r2SCAN gives La1 O3 Sb1 in P21/c an ε_s of 12.
r2SCAN gives ThOs2SiC in Cmcm a V/N of 16 Å³/atom.
HSE06 predicts that Br2 Cs1 F1 in P4/mmm has a theoretical band gap E_g of 3.0 eV.
In the lab, LiCl (NaCl structure, Fm-3m) shows a cohesive energy of 3.42 eV per atom. In the lab, LiCl (phase not stated) shows a density of 2.1205 g/cm³ (120 K). r2SCAN predicts that LiCl in P63mc has a density ρ of 1.72 g/cm^3, an energy relative to competing phases of -1028 meV atom⁻¹ and a cohesive energy of 3.51 eV/atom.
a fit to the RPA's screening (on r2SCAN's bands) gives B3 I2 Li2 N3 in P321 a range-separation parameter of the model dielectric function of 1.21 Å⁻¹.
r2SCAN+rVV10 predicts that ordered Sr0.5Ca0.5Cu2Ga in R-3m has a spin polarization P of the electric current (P < 0 for minority spin) of 0.0 %, an rms electron velocity at the Fermi level of 7.58 10⁵ m/s, an ω_p,min over all directions of 2.61 eV, a ρ × λ of 12.4 10⁻¹⁶ Ω m², a ρλ along the best axis of 9.3 10⁻¹⁶ Ω m² and a (ρλ)_max (worst axis) of 36.0 10⁻¹⁶ Ω m².
a learned potential, quasi-harmonic to first order, on a structure that the potential relaxed and DFT didn't predicts that Cu2P in Fm-3m has an α_c (300 K, MLIP) of 15.4 ppm/K.
r2SCAN gives As2 B1 Hf3 Mo3 in P-62m a theoretical band gap E_g of 0.0 eV.
r2SCAN gives the Li-Cu-Al compound LiCuAl2 in Cmmm a solar-weighted absorptance of a planar surface of 34 %, a −Re(ε)/Im(ε) at a wavelength of 300 nm of 1.15, a R at 300 nm of 67 %, a visible light transmission (VLT) at 10 nm film thickness of 15 %, a 300 nm reflectivity contrast between light polarizations of 6 points and a principal plasma energy ratio ħω_p,mid/ħω_p,max of 0.97.
PBEsol predicts that strontium monouranate in Cmmm (temperature: 300) has a κ_L in the highest-conductivity direction (BTE, PBEsol, 300 K) of 12.57 W m-1 K-1, a directionally averaged isotopically pure lattice thermal conductivity κ_lat at 300 K from the Boltzmann transport equation with the PBEsol functional of 7.59 W m-1 K-1, a four-phonon scattering fraction for heat-carrying phonons at 300 K (BTE, PBEsol) of 12 % and a thermal-conductivity-weighted median phonon mean free path Λ_50 at 300 K (Boltzmann transport, PBEsol) of 19.1 nm.
r2SCAN+rVV10 gives Rb2Hg3Se4 in Cm a VB1–VB2 splitting at the VBM of 0.37 eV, a minimum CB to CB+1 separation ΔE_min around the CBM of 0.87 eV and a minimum splitting between the top two valence bands near the VBM of 0.27 eV.
Experimentally, Sb2O3 (Fd-3m) has a volume of 17.10 Å³/atom (diffraction). r2SCAN+rVV10 gives antimony sesquioxide in Pnma a V/N of 17 Å³/atom.
linear response in r2SCAN predicts that the La-Cd compound LaCd3 in Fm-3m has an electron-phonon coupling constant λ of 0.44.
r2SCAN gives Sr2Pd3P3 in Immm a density ρ of 6.38 g/cm^3, an energy relative to competing phases of -4 meV atom⁻¹, a cohesive energy of 4.26 eV/atom and a D(E_F) of 0.26 per eV per atom.
r2SCAN+rVV10 gives Bi4Re2O13 in Pc (remark: without LO-TO splitting) a highest phonon wavenumber at q = 0 (without LO–TO splitting) of 1000 cm-1.
r2SCAN predicts that La4Si3 in P-1 has a V/N of 27 Å³/atom.
r2SCAN predicts that the Er-Pd-Sn compound Er2PdSn6 in Cmmm (remark: 4f moments left out) has a total magnetic moment per atom of 0.0 μB/atom.
PBEsol predicts that Ti2CN in R-3m has a frequency of the lowest Γ-point optical mode of 234 cm-1 and a frequency of the highest optical mode at q = 0 neglecting LO–TO splitting of 713 cm-1.
r2SCAN+rVV10 gives RbICl4 in C2/c an electron effective mass m* of 2.58 m₀.
r2SCAN+rVV10 gives the Zr-Pt-Sn compound ZrPtSn in F-43m a V/N of 21 Å³/atom.
HSE06 predicts that rubidium ditungstate in P21/c has a theoretical band gap E_g of 3.9 eV.
DD-r2SCANH gives sodium scandium titanium oxide (NaScTi2O6) in Pmn21 an offset of the lowest direct gap above the band gap computed with DD-r²SCANH of 0.04 eV.
r2SCAN gives thorium cobalt boride (ThCo2B6) in Immm a V/N of 9 Å³/atom.
In experiments on ZrO2 (monoclinic, P21/c), the cohesive energy is 7.562 eV per atom (0 K). In experiments on ZrO2 (phase not stated), the density is 6.1 g/cm³ (ceramic, approximate value). r2SCAN+rVV10 predicts that zirconium(IV) oxide in Pnma has a density ρ of 5.76 g/cm^3 and a cohesive energy of 7.67 eV/atom.